Calculated properties

compound & space group & case & functional & remark & result & observed \\
\hline
Ag$_2$HgI$_2$ & R$\bar{3}$m, No. 166 & - & G0W0 from r2SCAN & - & theoretical band gap by G0W0 2.39 eV & - \\
Ba$_3$Ta$_4$O$_{12}$ & Im$\bar{3}$m, No. 229 & (3 1 0)-oriented surface & r2SCAN meta-GGA & - & surface energy 1.29 J/m² & - \\
A15 niobium-germanium & - & neutral missing niobium atom (v$_{\mathrm{Nb}}$) & r2SCAN with the RPA's correction & - & energy of a vacancy of the least electronegative element with the RPA's correction 1.92 eV & - \\
LuWO$_4$ & P2/c, No. 13 & (0 1 0)-oriented surface & r2SCAN+U & with the H2O split & adsorption energy of H2O on a metal or metalloid ion -1.23 eV; adsorption energy of H2O on a metal or metalloid ion less that of NH3 -0.11 eV & - \\
SrNi$_2$Ga$_2$ & I4/mmm, No. 139 & - & r2SCAN meta-GGA & - & density 6.31 g/cm³; energy above competing phases 48 meV/atom; cohesive energy 3.74 eV/atom; states at Fermi level 0.68 per eV per atom & - \\
MgGa2SiN4 & Pmn21 & - & DFT (PBEsol) & - & formation energy -0.93 eV per atom & - \\
Cu$_2$HgSiSeS$_3$ & Cm, No. 8 & - & DD-r2SCANH with spin-orbit coupling & - & theoretical band gap 1.37 eV & - \\
AgMgInSe3 & C2221 & - & r2SCAN+rVV10 & - & formation energy -0.81 eV per atom & - \\
TlNi$_3$Se$_3$ & R$\bar{3}$, No. 148 & - & HSE06 hybrid DFT & - & theoretical band gap 0.00 eV & - \\
Ti3MoGa2 & P-3m1 & (0001) surface & r2SCAN meta-GGA & - & surface energy 2.20 J/m² & - \\
Mn2Co4GaGe & R-3m & (11-20) surface & r2SCAN meta-GGA & - & adsorption energy of H by r2SCAN -1.01 eV; adsorption energy of N by r2SCAN -1.11 eV; adsorption energy of H less that of N by r2SCAN 0.10 eV & - \\
U2ScNi9 & R3m & - & r2SCAN meta-GGA & - & mean energy of a set of vacancies 0.68 eV & - \\
Pd$_2$Se$_3$ & Pmmn, No. 59 & - & r2SCAN+rVV10 & - & formation energy -0.31 eV per atom & - \\
Lu$_7$Nb$_8$CrC$_{16}$ & P$\bar{1}$, No. 2 & - & r2SCAN meta-GGA & - & theoretical band gap 0.00 eV & - \\
Cu$_7$Si & Fm$\bar{3}$m, No. 225 & - & r2SCAN meta-GGA & - & mean energy of a set of vacancies 0.75 eV & - \\
Y4AsTe3 & Cmmm & (201) surface & r2SCAN meta-GGA & - & surface energy 0.49 J/m² & - \\
rocksalt magnesium selenide & Fm$\bar{3}$m, No. 225 & - & HSE06 hybrid DFT & - & volume 20.4 Å³ per atom & - \\
RbTmW2O8 & P-1 & - & HSE06 hybrid DFT & - & density 7.86 g/cm³ & - \\
Zr$_9$SnO$_{20}$ & C2/m, No. 12 & - & r2SCAN meta-GGA & - & bulk modulus 212 GPa & - \\
In2Ga3P3S3 & Pmm2 & - & HSE06 hybrid DFT & - & theoretical band gap 2.16 eV & - \\
ordered K$_{0.5}$Na$_{0.5}$MgSi$_2$O$_5$F & C2, No. 5 & - & HSE06 hybrid DFT & - & theoretical least direct gap 7.33 eV & - \\
Sc$_2$BiP & P6$_3$/mmc, No. 194 & - & r2SCAN meta-GGA & - & volume 22.6 Å³ per atom & - \\
Mn$_2$GaC MAX phase & P6$_3$/mmc, No. 194 & (0001)-oriented surface & r2SCAN meta-GGA & - & adsorption energy of whole N2 in r2SCAN -0.67 eV & - \\
Rb$_3$CuO$_2$ & P2$_1$/c, No. 14 & gap: HSE06, wavelength: 589, thickness: 500 & r2SCAN meta-GGA & - & theoretical Kane energy of the transition across the least direct gap 0.00 eV & - \\
ordered W$_{0.5}$Mo$_{0.5}$O$_3$ & Amm2, No. 38 & (1 1 0)-oriented surface & r2SCAN meta-GGA & - & surface energy 0.63 J/m² & - \\
Ba$_2$LuBiO$_6$ & R$\bar{3}$, No. 148 & - & HSE06 hybrid DFT & - & theoretical least direct gap 3.52 eV; theoretical band gap with spin-orbit coupling 3.38 eV & - \\
ZrPd$_6$Zn & P4/mmm, No. 123 & - & r2SCAN meta-GGA & - & shear modulus 59 GPa; Young's modulus 160 GPa & - \\
ordered Cs$_2$K$_{0.5}$Li$_{0.5}$GaF$_6$ & R$\bar{3}$m, No. 166 & - & r2SCAN+rVV10 & - & density 4.59 g/cm³; energy above competing phases -5 meV/atom; cohesive energy 4.26 eV/atom & - \\
Ba2In2O5 & Ima2 & - & the Wannier-Mott model (on r2SCAN's masses and permittivity) & by the Wannier-Mott model & theoretical binding energy of the exciton that the optical gap counts 0.16 eV & - \\
O3-lithium chromium oxide & - & - & r2SCAN+U & - & largest atomic moment 2.41 μB; magnetisation 0.00 T; lead of parallel spins over the best other order -45 meV per magnetic atom & ordered moment = 2.68 μB (for Cr, neutron diffraction) \\
TaVO4 & I41md & - & HSE06 (on a learned potential's structures, which DFT didn't relax again where its forces were small, with any size correction from that potential's own relaxations, and in HSE06's lattice) & - & migration barrier for interstitial H in all three directions, by HSE06 1.048 eV & - \\
alpha-zirconium tungstate & - & substitutional rhodium on the zirconium site (Rh$_{\mathrm{Zr}}$) & r2SCAN, against HSE06's band edges & - & defect's donor level, below the conduction-band bottom 3.83 eV; defect's acceptor level, above the valence-band top 2.06 eV; defect's deepest level, from the nearer band edge 2.06 eV & - \\